First-principles data

formula; space group; case; functional; remark; result; lab value
TiMo₂Se₂Te₄; P3m1, No. 156; substitutional Br impurity at the Te site (BrTe) (site 2 of 4), substituted fraction x = 1/16; LDA; -; "calculated widest band gap in the vicinity of the Fermi level 0.335 eV; calculated energy gap between occupied and unoccupied states 0.000 eV"; -
Bi₂Sb₄Se₄Te₅; P1, No. 1; neutral Te-site vacancy (VTe) (site 2 of 5), cell size N_atoms = 30; HSE06+D3(BJ); -; "calculated widest band gap in the vicinity of the Fermi level 0.277 eV; calculated energy gap between occupied and unoccupied states 0.277 eV"; -
pyrite-type SnO₂; Pa3̄, No. 205; -; PBEsol; -; "calculated widest band gap in the vicinity of the Fermi level 0.836 eV; calculated energy gap between occupied and unoccupied states 0.836 eV"; SnO2 (rutile, P42/mnm): band gap 3.5 eV
InGa₅P₆; P2, No. 3; neutral In on the Ga site (InGa) (site 1 of 3), cell size N_atoms = 24; r²SCAN; -; "calculated widest band gap in the vicinity of the Fermi level 1.756 eV; calculated energy gap between occupied and unoccupied states 1.756 eV"; -
MgCd2Zn2O5; I-4m2; neutral O vacancy (next to 4 Zn), 50-atom cell; HSE06; -; "calculated widest band gap in the vicinity of the Fermi level 1.581 eV; calculated energy gap between occupied and unoccupied states 1.581 eV"; -
Mg₂Nb₂O₇; P1̄, No. 2; neutral Nb self-interstitial (Nbᵢ), cell size N_atoms = 44; HSE06; -; "calculated widest band gap in the vicinity of the Fermi level 2.614 eV; calculated energy gap between occupied and unoccupied states 1.381 eV; net spin magnetic moment per cell 1 μB; maximum local spin moment 0.524 μB"; -
beta′-MoO₃; -; substitutional Ru impurity at the Mo site (RuMo) (site 2 of 2), substituted fraction x = 1/8; HISS; -; "calculated widest band gap in the vicinity of the Fermi level 2.399 eV; calculated energy gap between occupied and unoccupied states 2.399 eV; net spin magnetic moment per cell 2 μB; maximum local spin moment 1.063 μB"; undoped MoO3 (Pnma): band gap 2.8 eV (powder, diffuse reflectance)
Pb₃Sn₂Se₂Te₃; R3m, No. 160; substitutional Cl impurity at the Se site (ClSe) (next to 6 Pb), 25% Cl substitution; HSE06; doubtful: the k-mesh, or the interpolation on it, may be too coarse; calculated widest band gap in the vicinity of the Fermi level 0.573 eV; -
CsIrS₂; P6₃/mmc, No. 194; -; PBEsol; -; "calculated widest band gap in the vicinity of the Fermi level 1.136 eV; calculated energy gap between occupied and unoccupied states 1.136 eV"; -
SrH₄O₂Cl₂; C2/c, No. 15; substitutional Br impurity at the Cl site (BrCl), substituted fraction x = 1/8; HSE06+D3(BJ); -; "calculated widest band gap in the vicinity of the Fermi level 6.448 eV; calculated energy gap between occupied and unoccupied states 6.448 eV"; -
Mg4Zn3O7; R3; -; PBEsol; -; "calculated widest band gap in the vicinity of the Fermi level 2.481 eV; calculated energy gap between occupied and unoccupied states 2.481 eV"; -
SrHfO₃; R3̄, No. 148; -; GW (G0W0@HSE06); -; "calculated widest band gap in the vicinity of the Fermi level 6.651 eV; calculated energy gap between occupied and unoccupied states 6.651 eV"; SrHfO3 (cubic perovskite, Pm-3m): band gap 6.1 eV
chalcopyrite CdSiAs₂; -; substitutional Cl impurity at the As site (ClAs), substituted fraction x = 1/16; HSE06; -; "calculated widest band gap in the vicinity of the Fermi level 0.966 eV; calculated energy gap between occupied and unoccupied states 0.966 eV"; undoped CdSiAs2 (I-42d): band gap 1.6 eV
ordered GaTe₀.₂₅Se₀.₇₅; P2₁/m, No. 11; -; vdW-DF2; -; "calculated widest band gap in the vicinity of the Fermi level 0.613 eV; calculated energy gap between occupied and unoccupied states 0.613 eV"; -
AgAuGa₂Se₄; I4̄, No. 82; substitutional Cd impurity at the Ag site (CdAg), substituted fraction x = 1/5; HSE06; -; "calculated widest band gap in the vicinity of the Fermi level 0.646 eV; calculated energy gap between occupied and unoccupied states 0.000 eV"; -
Th2S3-type Ti2O3; Pnma; Hf substituting for Ti (site 2 of 2), 6.25% Hf; r²SCAN+SOC; -; "calculated widest band gap in the vicinity of the Fermi level 0.230 eV; calculated energy gap between occupied and unoccupied states 0.230 eV"; undoped Ti2O3 (α, R-3c): band gap 0.1 eV (approximate value)
Na2AgP; Cmcm; -; HSE06; -; "calculated widest band gap in the vicinity of the Fermi level 1.259 eV; calculated energy gap between occupied and unoccupied states 1.259 eV"; -
ferroelectric orthorhombic ZrO₂; -; substitutional Ti impurity at the Zr site (TiZr), substituted fraction x = 1/16; r²SCAN; -; "calculated widest band gap in the vicinity of the Fermi level 3.464 eV; calculated energy gap between occupied and unoccupied states 3.464 eV"; undoped ZrO2 (phase not stated): band gap 5.8 eV
Rb₂LiInF₆; Fm3̄m, No. 225; neutral Rb-site vacancy (VRb), cell size N_atoms = 40; PBEsol; -; "calculated widest band gap in the vicinity of the Fermi level 5.530 eV; calculated energy gap between occupied and unoccupied states 0.000 eV"; -
Cd₆HgTe₇; P1, No. 1; -; HSE06; -; "calculated widest band gap in the vicinity of the Fermi level 1.248 eV; calculated energy gap between occupied and unoccupied states 1.248 eV"; -
V₄Co₅Sb₅; I4̄, No. 82; -; AM05; -; "calculated widest band gap in the vicinity of the Fermi level 0.593 eV; calculated energy gap between occupied and unoccupied states 0.593 eV"; -
BaAs2O6; C2/c; Sn substituting for As (6-fold site), 1 in 8; vdW-DF-C09; -; "calculated widest band gap in the vicinity of the Fermi level 3.315 eV; calculated energy gap between occupied and unoccupied states 0.000 eV"; -
NaGaGeS₄; I4̄, No. 82; substitutional Al impurity at the Ge site (AlGe), substituted fraction x = 1/4; WC; -; "calculated widest band gap in the vicinity of the Fermi level 2.755 eV; calculated energy gap between occupied and unoccupied states 0.000 eV"; -
ordered Cd₀.₅Zn₀.₅SnAs₂; I4̄, No. 82; -; r²SCANh; -; "calculated widest band gap in the vicinity of the Fermi level 0.679 eV; calculated energy gap between occupied and unoccupied states 0.679 eV"; -
Ga₃AlSiO₈; Cm, No. 8; substitutional P impurity at the O site (PO) (site 6 of 8), substituted fraction x = 1/16; r²SCAN; -; "calculated widest band gap in the vicinity of the Fermi level 1.003 eV; calculated energy gap between occupied and unoccupied states 1.003 eV"; -
Cs₃IrO₄; I4/mmm, No. 139; substitutional Pt impurity at the Ir site (PtIr), substituted fraction x = 1/4; PBEsol; doubtful; "calculated widest band gap in the vicinity of the Fermi level 0.351 eV; calculated energy gap between occupied and unoccupied states 0.037 eV"; -
Mg2InVO6; R3; -; LDA; -; "calculated widest band gap in the vicinity of the Fermi level 1.835 eV; calculated energy gap between occupied and unoccupied states 1.835 eV"; -
In₂GaP₂Sb; Cm, No. 8; substitutional Zn impurity at the In site (ZnIn) (next to 3 P and 1 Sb), substituted fraction x = 1/12; HSE06; -; "calculated widest band gap in the vicinity of the Fermi level 0.446 eV; calculated energy gap between occupied and unoccupied states 0.000 eV"; -
NbVO₅; Pnma, No. 62; -; HSE06; -; "calculated widest band gap in the vicinity of the Fermi level 3.346 eV; calculated energy gap between occupied and unoccupied states 3.346 eV"; -
AgSbO₃; C2/m, No. 12; neutral O-site vacancy (VO) (site 2 of 2), cell size N_atoms = 30; r²SCAN+D4; -; "calculated widest band gap in the vicinity of the Fermi level 1.194 eV; calculated energy gap between occupied and unoccupied states 1.194 eV"; undoped AgSbO3 (phase not stated): band gap 2.3 eV
Sc5In2AlN8; C222; O substituting for N (next to 1 Al, 1 In and 4 Sc), 1 in 16; r²SCAN+rVV10; -; "calculated widest band gap in the vicinity of the Fermi level 1.258 eV; calculated energy gap between occupied and unoccupied states 0.000 eV"; -
In₂MnTeO₈; Cmmm, No. 65; substitutional Mg impurity at the In site (MgIn), substituted fraction x = 1/4; HISS; -; "calculated widest band gap in the vicinity of the Fermi level 1.168 eV; calculated energy gap between occupied and unoccupied states 0.487 eV; net spin magnetic moment per cell 5 μB; maximum local spin moment 2.776 μB"; -